[PBE] P2O5 (space group Fdd2): effective mass of electrons = 0.61 m_0
[r2SCAN] In6TeSSe4, sheet, +3.2% uniaxial strain in its plane, at right angles to a shortest lattice vector: cell parameter a = 4.033 Å, length of lattice vector b = 21.71 Å, ⟨d_NN⟩ = 2.650 Å, z_max − z_min of the atomic positions = 5.549 Å, shortest S–neighbor distance in the first coordination shell = 2.554 Å, d_max from S to its first coordination shell = 2.559 Å
[PET-OMAD-S (machine-learned potential)] zinc-blende SiGe (space group F-43m), -1.2% biaxial strain in the (110) plane (remark: without LO-TO splitting): highest phonon wavenumber at q = 0 (without LO–TO splitting) = 413 cm⁻¹ [observed: Si0.5Ge0.5 (diamond-type random alloy, Fd-3m): highest zone-centre phonon 490 cm⁻¹ (film, 300 K, Raman scattering)]
[PBE] InSe, sheet, +4% uniaxial strain along a shortest lattice vector: hole effective mass (harmonic mean over directions) = 0.732 m_0, strain energy = 6.818 meV per atom, 2D uniaxial stress σ (positive in tension) = 0.961 N/m
[HSE06@PBE] high-temperature clinoenstatite (MgSiO₃) (space group C2/c), +0.75% biaxial strain in the (001) plane: calculated E_gap = 6.29 eV [observed: unstrained MgSiO3 (enstatite, Pbca): band gap 8.8 eV (300 K, normal-incidence specular reflectance)]
[PBE+D3(BJ)] In₃GaSe₂S₂ (space group R3m): average volume per atom = 26.5 Å³/atom
[WC] BaPbNb2O6 (space group Fm-3m): density of states N(E) averaged over approximately E_F ± 0.2 eV = 0.318 states/eV per atom
[GFN1-xTB (tight binding)] ordered Ge₀.₁₂₅Si₀.₈₇₅ (space group R3m), +3% uniaxial strain along [0001]: calculated direct band gap = 0.923 eV
[r2SCAN] In₄NPAs₂ (space group P1), Cm order with 54% unlike pairs: average volume per atom = 24.1 Å³/atom
[LDA] CsLuFeO3 (space group Imm2): density of states N(E) averaged over approximately E_F ± 0.2 eV = 0.605 states/eV per atom, near-E_F spin polarization = -77.73 %, max. atomic spin moment m_s = 2.410 μB
[r2SCAN+rVV10] ZnSiN₂ (space group P6̄m2): average volume per atom = 11.4 Å³/atom
[PBEsol] YNi₂Al₃ (space group P6/mmm): calculated E_gap = 0.00 eV
[revPBE+D3(BJ)] ZnTe (space group F-43m) (remark: without LO-TO splitting): highest phonon wavenumber at q = 0 (without LO–TO splitting) = 191 cm⁻¹ [observed: highest zone-centre phonon 177 cm⁻¹ (zinc blende, single crystal, 300 K, off-resonance Raman)]
[PBEsol] WSi2 (space group P6/mmm): ρ = 9.622 g cm⁻³, ⟨d_NN⟩ = 2.517 Å, cell parameter a = 4.311 Å, unit-cell edge length c = 2.574 Å, min. NN distance for W = 2.574 Å [observed: WSi2 (MoSi2 type (C11b), I4/mmm): density 9.75 g/cm³ (X-ray density)]
[r2SCAN+rVV10+SOC] Nb₄V₂C₃N₃ (space group P3m1), +3% biaxial strain in the (11-20) plane, other dimensions held: density of states N(E) averaged over approximately E_F ± 0.4 eV = 0.514 states/eV per atom
[LDA] Sc2GeHfO7 (space group Cm) (remark: doubtful): hole effective mass (harmonic mean over directions) = 3.027 m_0
[r2SCANh] HgZn2SeTe2 (space group P3m1), +3% biaxial strain in the (10-10) plane: calculated direct band gap = 0.749 eV
[optB88-vdW] GeBi₃SbSe₇ (space group P3m1): calculated direct band gap = 0.223 eV
[r2SCAN] Sr₅SnO₆, 2D sheet (remark: doubtful): ionization potential (IP) = 1.62 eV
[PBE] ordered GaP₀.₅As₀.₅ (space group P3m1): average volume per atom = 22.3 Å³/atom
[PBEsol] VWN₂ (space group Amm2): density of states N(E) averaged over approximately E_F ± 0.2 eV = 0.479 states/eV per atom
[PBEsol] WMoGeSi₃ (space group Amm2): E_form = -0.41 eV atom⁻¹
[PBE+D3(BJ)] alpha-Ga₂O₃ (space group R3̄c), +1% biaxial strain in the (0001) plane: calculated direct band gap = 2.382 eV [observed: unstrained Ga2O3 (corundum, R-3c): smallest direct gap 5.32 eV]
[PBE] B2 PdIn, at 5 GPa: density of states N(E) averaged over approximately E_F ± 0.2 eV = 0.361 states/eV per atom, average electron speed at the Fermi level = 10.14 10⁵ m/s
[HSE03] MgGeO₃ (space group R3̄), on the lattice of MgSiO3: calculated E_gap = 7.03 eV [observed: unstrained MgGeO3 (Pbca): optical gap 5.68 eV (polycrystal, 295 K, diffuse reflectance)]
[MACE-MPA-0 (machine-learned potential)] TaNb₂WC₄ (space group Pmm2), +1.5% biaxial strain in the (001) plane: average volume per atom = 11.5 Å³/atom
[PBE] Co₃Pd (space group C2/m), spins ferromagnetic (remark: doubtful: it includes the strain energy of another functional's geometry): E_form = 0.09 eV atom⁻¹
[PW91] MoN (space group P6₃/mmc) (remark: doubtful: it includes the strain energy of another functional's geometry): energy per atom referenced to the P63mc structure = 12.39 meV per atom
[PBE] Hf₃CN₂ (space group Immm), on the lattice of Nb3CN2: calculated E_gap = 0.00 eV
[PBEsol] RuO₂ (space group P4₂/mnm), at 6 GPa: ΔV/V_0 = -2.038 %
[PET-OMat-S (machine-learned potential)] SnSiC2 (space group P63mc): G_VRH = 114.3 GPa, E_VRH = 275.9 GPa, elastic modulus C11 = 319.9 GPa, elastic modulus C12 = 85.82 GPa, elastic modulus C13 = 52.75 GPa, elastic modulus C33 = 391.0 GPa
[MACE-MPA-0 (machine-learned potential)] LaCuTi2O6 (space group P4/mmm): frequency of the lowest Γ-point optical mode (negative values denote imaginary frequencies) = -77.57 cm⁻¹